PbMoF6 (space group R-3)
functional: vdW-DF
remark: doubtful: it relaxed to a cell whose proportions differ from the given one's by over 8%; without LO-TO splitting
top optical phonon: 557 cm⁻¹

Ba4Ge2SeS7 (space group P1), on the lattice of Ba4Si2SeS7
functional: DFT (PBEsol)
lowest optical phonon at the zone centre (negative if imaginary): 50.09 cm⁻¹
mean electronic relative permittivity: 5.668
long-wavelength refractive index (mean over directions): 2.381

TiTaCu2 (space group P2/m)
functional: DFT (r2SCAN)
mean distance from the Cu site to its 12 nearest neighbours: 2.751 Å

Ga4PAs2Sb (space group P-4m2)
functional: r2SCAN-L
hole mass (harmonic mean over directions): 0.105 m_e

D022 vanadium trialuminide (space group I4/mmm)
functional: TM
theoretical band gap: 0.00 eV

magnesium nitride (Mg3N2) (space group R-3c), at 4 GPa
functional: DFT (r2SCAN)
theoretical smallest direct gap: 2.015 eV
measured: Mg3N2 (anti-bixbyite, Ia-3) at ambient pressure: band gap 2.8 eV

Fr2CdH4 (space group I4/mmm)
functional: hybrid DFT (HSE06)
theoretical smallest direct gap: 2.584 eV

CdLaSn (space group P63/mmc)
functional: hybrid DFT (HSE06)
remark: without LO-TO splitting
top optical phonon: 162 cm⁻¹

Ca3YPt4Cd2 (space group C2)
functional: hybrid DFT (HSE06)
energy of formation: -0.94 eV per atom

Zr2TiAl (space group Fm-3m)
functional: DFT (LDA)
remark: doubtful
energy of formation: -0.16 eV per atom

La2ZnNiSb2 (space group P-6m2)
functional: DFT (r2SCAN)
volume: 25.0 Å³ per atom

Zr2VRh (space group P4/mmm)
functional: DFT (PBEsol)
theoretical band gap: 0.00 eV

TaSi3Ge4 (space group Pm)
functional: LAK
remark: doubtful: it includes the strain energy of another functional's geometry
energy of formation: 0.39 eV per atom

Ta3NbAs4S4 (space group Pm)
functional: r2SCAN+rVV10
volume: 17.8 Å³ per atom

lanthanum fluoride sulfide (LaSF) (space group P63/mmc)
functional: DFT (r2SCAN)
theoretical band gap: 2.34 eV
measured: LaSF (P4/nmm): band gap 2.71 eV (powder, diffuse reflectance)

Cu2ZnHfSe4 (space group I-4)
functional: DFT (LDA)
hole mass (harmonic mean over directions): 0.608 m_e

Cd3Mg2SeTe4 (space group R3m)
functional: DFT (r2SCAN)
lowest optical phonon at the zone centre (negative if imaginary): 21.42 cm⁻¹
mean lattice thermal conductivity at 300 K: 4.855 W/(m K)
lattice thermal conductivity across the c axis at 300 K: 5.277 W/(m K)
mean lattice thermal conductivity at 300 K with a single isotope of each element: 4.974 W/(m K)

Lu2C (space group P-3m1)
functional: r2SCAN-L
density of states within about 0.2 eV of the Fermi level: 0.646 states/eV per atom
mean Fermi velocity: 2.306 10⁵ m/s

CaIrCu (space group Imma)
functional: DFT (PBEsol)
bulk modulus: 127 GPa

SrAlF6 (space group Fm-3m)
functional: SevenNet-l3i5 (machine-learned potential)
energy of formation: -3.24 eV per atom

ZnInAlSe3Te (space group P1)
functional: DFT (PBEsol)
lowest optical phonon at the zone centre (negative if imaginary): 64.74 cm⁻¹

CdZr (space group P4/nmm)
functional: DFT (r2SCAN)
volume: 21.8 Å³ per atom

CaInAuAl (space group Cmc21)
functional: r2SCAN-L
density of states within about 0.2 eV of the Fermi level: 0.332 states/eV per atom

C54-titanium disilicide
functional: AM05
density of states within about 0.2 eV of the Fermi level: 0.361 states/eV per atom